1. triclinic barium zinc pyrophosphate (P$\bar{1}$): DFT (LDA) volume 12.4 Å³/atom; vs experimental value: volume 13.01 Å³/atom (diffraction)
2. Sr3Cu2Sc2O5S2 (I4/mmm): HSEsol theoretical band gap 3.16 eV; vs experimental value: optical gap 3.1 eV (at an unstated temperature)
3. matlockite-type SrClF (P4/nmm): r2SCAN0 theoretical band gap 8.45 eV
4. cubic cuprous nitride: optB88-vdW lattice constant a 3.825 Å; vs experimental value: a = 3.8 Å (cubic)